Calculated properties

* disodium tetraselenide [I-42d, tetragonal], Sr-for-Na substitution (site 1 of 2), site fraction 1/16: r2SCAN meta-GGA lattice parameter a 10.33 Å, c-axis length 12.06 Å, doped-site bond distance d_avg, averaged over the 6 nearest neighbours 3.132 Å, change in average atomic volume 0.616 %
* 1T-hafnium(IV) selenide, I-for-Se substitution, site fraction 1/18: r²SCAN+D3(BJ) lattice parameter a 3.753 Å, c-axis length 6.308 Å, doped-site bond distance d_avg, averaged over the 3 nearest neighbours 2.963 Å, change in average atomic volume 1.661 %
* CaZn2TeO6 [R3, rhombohedral], F-for-O substitution (site 1 of 2), site fraction 1/24: HSE06 hybrid DFT lattice parameter a 5.383 Å, c-axis length 14.48 Å, change in average atomic volume 1.746 %
* In8PAs6Sb [Cm, monoclinic], Ti-for-In substitution (site 8 of 8), site fraction 1/16: r2SCAN meta-GGA lattice parameter a 29.31 Å, unit-cell parameter b 4.323 Å, c-axis length 7.507 Å, doped-site bond distance d_avg, averaged over the 4 nearest neighbours 2.536 Å, change in average atomic volume -0.698 %
* TiPdGe [P31m, trigonal]: r2SCAN meta-GGA lattice parameter a 6.594 Å, c-axis length 3.715 Å
* CoCuAl [I4mm, tetragonal]: r2SCAN meta-GGA lattice parameter a 2.839 Å, c-axis length 8.610 Å, density 7.154 g cm⁻³, mean nearest-neighbour (NN) spacing 2.432 Å, avg. distance from Co to its 8 NNs 2.445 Å
* TaNb2WCo8 [P3m1, trigonal], Hf-for-Nb substitution (next to 12 Co, 1 Nb and 3 W), site fraction 1/6: r2SCAN meta-GGA lattice parameter a 4.703 Å, c-axis length 7.687 Å, doped-site bond distance d_avg, averaged over the 16 nearest neighbours 2.805 Å, change in average atomic volume 0.527 %
* enargite-type copper selenophosphate, Hg-for-Cu substitution (site 1 of 2), x_Hg = 8.33%: r2SCAN meta-GGA lattice parameter a 7.851 Å, unit-cell parameter b 6.686 Å, c-axis length 6.413 Å, doped-site bond distance d_avg, averaged over the 4 nearest neighbours 2.680 Å, change in average atomic volume 3.127 %
* RuNiGeSi [P2_1, monoclinic]: r2SCAN meta-GGA lattice parameter a 4.635 Å, unit-cell parameter b 4.747 Å, c-axis length 4.635 Å, density 8.483 g cm⁻³, mean nearest-neighbour (NN) spacing 2.375 Å, lattice parameter β (conventional cell) 90.50 degrees
* antiperovskite Ti3InN: r2SCAN meta-GGA lattice parameter a 4.181 Å; vs experiment: a = 4.19 Å (powder)
* Sc4As3S [Cmmm, orthorhombic], vanadium-for-Sc substitution (next to 4 As and 2 S), site fraction 1/16: r2SCAN meta-GGA lattice parameter a 7.647 Å, unit-cell parameter b 10.80 Å, c-axis length 3.821 Å, doped-site bond distance d_avg, averaged over the 6 nearest neighbours 2.670 Å, change in average atomic volume -0.551 %
* BaMgAuAg [R3m, rhombohedral]: r2SCAN meta-GGA lattice parameter a 4.769 Å, c-axis length 16.88 Å, density 6.987 g cm⁻³, mean nearest-neighbour (NN) spacing 2.940 Å, minimum interatomic distance 2.792 Å